DFT results

RbEuAs2O7 (R3) by the Hubbard-I limit (on PBEsol, with multiplets scaled to measurement) → Hubbard-I lanthanide valency 3, valence-band-to-4f charge-transfer energy 3.56 eV
zircon-type YbVO₄ by the Hubbard-I limit (on PBEsol, with multiplets scaled to measurement) → Hubbard-I lanthanide valency 3, valence-band-to-4f charge-transfer energy 4.2 eV